DFT results

Q: What does HSE give for CsSmCdTe3 in No. 63 (remark: 4f levels left out)?
A: The calculated band gap E_g is 2.23 eV.

Task: estimate the r²SCAN result for CsK2Cu3P2 in No. 166.
Answer: calculated band gap E_g 1.37 eV

Q: What does r2SCAN+rVV10 give for LuOF (lutetium oxyfluoride) in No. 166?
A: The calculated band gap E_g is 5.67 eV.

Task: estimate the HSE result for CsFeF4 in P4/mmm.
Answer: calculated band gap E_g 4.94 eV

Q: What does r²SCAN give for M-yttrium tantalate?
A: The calculated band gap E_g is 4.65 eV.
Measurements on YTaO4 (C2/c) find a band gap of 5.0 eV (transmittance).

Q: What does DD-r2SCANH with spin-orbit coupling give for La2SeI4 in No. 12?
A: The calculated band gap E_g is 2.13 eV.

Q: What does r2SCAN+D4 give for Se2IBr2Cl in No. 146?
A: The calculated band gap E_g is 1.83 eV.

Task: estimate the HSE result for CsRbO in R-3m.
Answer: calculated band gap E_g 1.67 eV